Computed values

With r2SCAN meta-GGA, we obtain for Sr12Co5MnGa6As6O18 [No. 21] a max. atomic moment of 3.26 μB, a magnetization of 0.00 T, a magnitude of the spin polarisation of the Fermi-level density of states of 0.00 % and an energy by which FM order is favored over the best competing order of -51.6 meV per magnetic atom.
With r2SCAN+rVV10, we obtain for MnTiTe2 [Pbcn] a max. atomic moment of 4.30 μB, a magnetization of 0.00 T, a magnitude of the spin polarisation of the Fermi-level density of states of 0.00 % and an energy by which FM order is favored over the best competing order of -99 meV per magnetic atom.
Calculations on MnTaN2 [No. 8] with r2SCAN meta-GGA (remark: the magnetic order is undecided) yield a max. atomic moment of 3.60 μB, a magnetization of 1.13 T and a magnitude of the spin polarisation of the Fermi-level density of states of 86 %.
With r2SCAN meta-GGA, we obtain for Mn2Ti3N3 [No. 139] a max. atomic moment of 2.61 μB, a magnetization of 0.00 T, a magnitude of the spin polarisation of the Fermi-level density of states of 0.00 % and an energy by which FM order is favored over the best competing order of -155.3 meV per magnetic atom.
Calculations on CsCeCdSe3 [Cmcm] with r2SCAN+rVV10 yield a max. atomic moment of 1.02 μB, a magnetization of 0.00 T and an energy by which FM order is favored over the best competing order of -1 meV per magnetic atom.
With r2SCAN meta-GGA, we obtain for Ti2MoFe6 [No. 194] a max. atomic moment of 2.56 μB, a magnetization of 1.24 T and a magnitude of the spin polarisation of the Fermi-level density of states of 12 %.
Calculations on KSrNi2Ti8N12 [No. 12] with r2SCAN meta-GGA (remark: the magnetic order is undecided) yield a max. atomic moment of 0.78 μB, a magnetization of 0.07 T, a magnitude of the spin polarisation of the Fermi-level density of states of 50 % and an energy by which FM order is favored over the best competing order of 0.0 meV per magnetic atom.
Calculations on FePtSi2 [No. 11] with r2SCAN meta-GGA yield a max. atomic moment of 1.47 μB, a magnetization of 0.00 T, a magnitude of the spin polarisation of the Fermi-level density of states of 0.00 % and an energy by which FM order is favored over the best competing order of -69.5 meV per magnetic atom.
With DFT (PBEsol), we obtain for hexagonal Mn5Ge3 a max. atomic moment of 2.84 μB, a magnetization of 1.40 T, a magnitude of the spin polarisation of the Fermi-level density of states of 29 % and an energy by which FM order is favored over the best competing order of 29 meV per magnetic atom. In the lab, it shows an ordered moment of 2.35 μB (hexagonal Mn5Si3-type (D8_8), powder, for Mn, 50 K, vibrating sample magnetometry) and a saturation magnetisation of 1.343 T (bulk material).
With r2SCAN meta-GGA, we obtain for CaSc2Si2 [No. 13] (remark: the magnetic order is undecided) a max. atomic moment of 0.24 μB, a magnetization of 0.07 T, a magnitude of the spin polarisation of the Fermi-level density of states of 35 % and an energy by which FM order is favored over the best competing order of 0.0 meV per magnetic atom.
Calculations on Mg2Mn2VO5 [No. 71] with r2SCAN+U yield a max. atomic moment of 4.19 μB, a magnetization of 0.00 T and an energy by which FM order is favored over the best competing order of -138 meV per magnetic atom.
With r2SCAN meta-GGA, we obtain for YFeBC [No. 26] a max. atomic moment of 2.11 μB, a magnetization of 0.46 T, a magnitude of the spin polarisation of the Fermi-level density of states of 3 % and an energy by which FM order is favored over the best competing order of 21 meV per magnetic atom.
Calculations on Li2V(PO4)F2 [No. 11] with r2SCAN+U (remark: the magnetic order is undecided) yield a max. atomic moment of 1.53 μB, a magnetization of 0.19 T and an energy by which FM order is favored over the best competing order of 0.0 meV per magnetic atom.
Calculations on Mn2TiSi [No. 225] with r2SCAN meta-GGA yield a max. atomic moment of 1.33 μB, a magnetization of 0.49 T and a magnitude of the spin polarisation of the Fermi-level density of states of 100 %.
Calculations on B1 CrN with r2SCAN meta-GGA yield a max. atomic moment of 2.33 μB, a magnetization of 0.00 T and an energy by which FM order is favored over the best competing order of -249 meV per magnetic atom. When it is measured, the ordered moment is 2.4 μB (for Cr, in the orthorhombic phase below the Néel point, by neutron diffraction).
With r2SCAN+rVV10, we obtain for MnZrSe3 [No. 163] a max. atomic moment of 4.33 μB, a magnetization of 0.00 T and an energy by which FM order is favored over the best competing order of -75 meV per magnetic atom.
Calculations on HfV2Co [No. 160] with r2SCAN meta-GGA yield a max. atomic moment of 1.34 μB, a magnetization of 0.00 T and a magnitude of the spin polarisation of the Fermi-level density of states of 0.00 %.
With r2SCAN meta-GGA, we obtain for Mn2Co4GeP [No. 123] a max. atomic moment of 3.33 μB, a magnetization of 1.43 T, a magnitude of the spin polarisation of the Fermi-level density of states of 100 % and an energy by which FM order is favored over the best competing order of 203 meV per magnetic atom.
Calculations on Ag2RhF6 [No. 136] with r2SCAN meta-GGA yield a max. atomic moment of 0.37 μB and a magnetization of 0.09 T.
With r2SCAN+rVV10, we obtain for Gd2SnO4 [No. 15] (remark: the magnetic order is undecided) a max. atomic moment of 6.87 μB, a magnetization of 0.00 T and an energy by which FM order is favored over the best competing order of -3 meV per magnetic atom.
Calculations on CoMnO2(BO3) [P21/c] with r2SCAN+U yield a max. atomic moment of 2.51 μB, a magnetization of 0.00 T and an energy by which FM order is favored over the best competing order of -15 meV per magnetic atom.
Calculations on inverse Heusler Ti2MnGa with r2SCAN meta-GGA yield a max. atomic moment of 3.44 μB, a magnetization of 0.00 T and a magnitude of the spin polarisation of the Fermi-level density of states of 96 %.
Calculations on Mn2Ir [P4/mmm] with r2SCAN meta-GGA (remark: the magnetic order is undecided) yield a max. atomic moment of 3.78 μB, a magnetization of 0.06 T, a magnitude of the spin polarisation of the Fermi-level density of states of 10 % and an energy by which FM order is favored over the best competing order of -280 meV per magnetic atom.
With r2SCAN+U, we obtain for Co2MnO3 [No. 44] a max. atomic moment of 3.93 μB, a magnetization of 0.16 T and an energy by which FM order is favored over the best competing order of -141 meV per magnetic atom.